According to DFT-r2SCAN, the Ta-V compound Ta4V9 (No. 166) has a unit cell dimension a of 4.962 angstrom and a c lattice constant of 27.24 angstrom.

At the DFT-HSE06 level, B-Nb2O5 shows a unit cell dimension a of 12.74 angstrom, a b-axis lattice constant of 4.890 angstrom, a c lattice constant of 5.577 angstrom and a β angle of the conventional unit cell of 104.1 deg. Experiment gives it a = 12.73 Å (crystal structure determination, on the paper's own axes).

According to DFT-r2SCAN, the point defect Cu(Pt) in lithium barium platinum oxide (LiBa2PtO6) (No. 225) (1 in 4) has a unit cell dimension a of 8.067 angstrom, an average nearest-neighbor distance at the 6-coordinate dopant site of 1.879 angstrom and a ΔV/V (per-atom volumes) of -0.853 %.

At the DFT-r2SCAN level, the point defect Co(Li) in lithium niobium oxide (LiNbO2) (No. 194) (1 in 8) shows a unit cell dimension a of 2.911 angstrom, a c lattice constant of 10.50 angstrom, an average nearest-neighbor distance at the 6-coordinate dopant site of 2.166 angstrom and a ΔV/V (per-atom volumes) of 1.166 %.

According to DFT-r2SCAN, the La-Y-In compound LaYIn6 (No. 187) has a unit cell dimension a of 6.876 angstrom and a c lattice constant of 5.071 angstrom.

At the DFT-r2SCAN level, In substituting for Au in Y5Au2Sb (I4/mcm) (1 in 8) shows a unit cell dimension a of 8.132 angstrom, a c lattice constant of 13.00 angstrom, an average nearest-neighbor distance at the 9-coordinate dopant site of 3.132 angstrom and a ΔV/V (per-atom volumes) of 1.043 %.

At the DFT-r2SCAN level, the point defect C(B) in niobium ruthenium boride (Nb2RuB2) (No. 128) (1 in 16) shows a unit cell dimension a of 5.892 angstrom, a c lattice constant of 6.803 angstrom, a mean dopant–nearest-neighbour distance of 1.755 angstrom and a ΔV/V (per-atom volumes) of -0.371 %.

According to DFT-r2SCAN, copper bismuth phosphide (Cu4BiP10) (No. 160) has a unit cell dimension a of 7.332 angstrom and a c lattice constant of 17.77 angstrom.

According to DFT-r2SCAN, the point defect Ge(Ta) in zirconium tantalum nitride (ZrTaN3) (No. 62) (1 in 8) has a unit cell dimension a of 5.775 angstrom, a b-axis lattice constant of 3.091 angstrom, a c lattice constant of 11.98 angstrom, an average nearest-neighbor distance at the 7-coordinate dopant site of 2.200 angstrom and a ΔV/V (per-atom volumes) of -0.277 %.

According to DFT-PBEsol, a slab cut parallel to the (100) plane of Pt-Ag-Zn compound Pt2AgZn2 (about 7 Å thick (on the ordered crystal's own axes)) has a unit cell dimension a of 2.823 angstrom, a b-axis lattice constant of 7.339 angstrom, an average distance from each atom to its closest neighbor of 2.584 angstrom and a distance between the outermost atomic planes of 5.846 angstrom.

According to DFT-r2SCAN, Se substituting for Sb (next to 1 Ga and 3 In) in InGa2AsSb2 (P3m1) (1 in 8) has a unit cell dimension a of 4.328 angstrom, a c lattice constant of 10.65 angstrom, an average nearest-neighbor distance at the 4-coordinate dopant site of 2.703 angstrom and a ΔV/V (per-atom volumes) of -0.446 %.

According to DFT-r2SCAN, the point defect Re(Ni) in barium nickel oxide (Ba3NiO4) (No. 167) (1 in 4) has a unit cell dimension a of 7.880 angstrom, a c lattice constant of 16.71 angstrom, an average nearest-neighbor distance at the 3-coordinate dopant site of 1.825 angstrom and a ΔV/V (per-atom volumes) of 1.595 %.